Simulation summary

| Compound | Space group | System | Theory | Result | lab value |
|---|---|---|---|---|---|
| Pt3NiZr4Ge4 | Pm | - | r2SCAN | lattice constant a 6.667 Å; lattice constant b 3.956 Å; lattice constant c 7.622 Å; density 10.73 g/cm³; mean distance to the nearest neighbour 2.585 Å; β of the conventional cell 90.27 ° | - |
| CrNb3C3 | R3m | +0.75% biaxial strain parallel to (0001) | r2SCAN | lattice constant a 3.121 Å; lattice constant c 29.07 Å; density 7.451 g/cm³; mean distance to the nearest neighbour 2.145 Å; shortest distance from Nb to its first shell of neighbours 2.176 Å; longest distance from Nb to its first shell of neighbours 2.267 Å | - |
| ZnN2O6 | Pa-3 | - | PBEsol | lattice constant a 7.495 Å; density 2.988 g/cm³; mean distance to the nearest neighbour 1.354 Å; shortest distance from O to its first shell of neighbours 1.259 Å; longest distance from O to its first shell of neighbours 1.259 Å | - |
| Cu4LiAl | C2/m | +1% uniaxial strain along [001] | r2SCAN | lattice constant a 8.196 Å; lattice constant b 3.529 Å; lattice constant c 5.297 Å; density 6.601 g/cm³; mean distance to the nearest neighbour 2.549 Å; shortest distance from Li to its first shell of neighbours 2.549 Å | - |
| Mn2AlB2 MAB phase | Cmmm | -2% uniaxial strain along [001] | PBEsol | lattice constant a 2.877 Å; lattice constant b 11.04 Å; lattice constant c 2.742 Å; density 6.041 g/cm³; mean distance to the nearest neighbour 1.990 Å; shortest distance from Mn to its first shell of neighbours 2.100 Å | Mn2AlB2 (orthorhombic Fe2AlB2-type MAB phase, Cmmm): a = 2.919, b = 11.06, c = 2.901 Å (ceramic, XRD Rietveld refinement, on the paper's own axes) |
| Tl3Pu | Pm-3m | - | PBEsol | lattice constant a 4.685 Å; density 13.84 g/cm³; mean distance to the nearest neighbour 3.313 Å; shortest distance from Tl to its first shell of neighbours 3.313 Å; longest distance from Tl to its first shell of neighbours 3.313 Å | Tl3Pu (disordered Mg type, P63/mmc): density 12.4 g/cm³ (from X-ray cell) |
| TiHf2Se6 | C2/m | -1% axial strain in the [010] direction | HSE06+D3 | lattice constant a 14.12 Å; lattice constant b 3.639 Å; lattice constant c 8.937 Å; density 6.672 g/cm³; mean distance to the nearest neighbour 2.597 Å; shortest distance from Se to its first shell of neighbours 2.559 Å | - |
| D019 Ir3W | P63/mmc | - | r2SCAN | lattice constant a 5.520 Å; lattice constant c 4.404 Å; density 21.73 g/cm³; mean distance to the nearest neighbour 2.717 Å; shortest distance from W to its first shell of neighbours 2.720 Å; longest distance from W to its first shell of neighbours 2.760 Å | a = 5.496, c = 4.39 Å (diffraction) |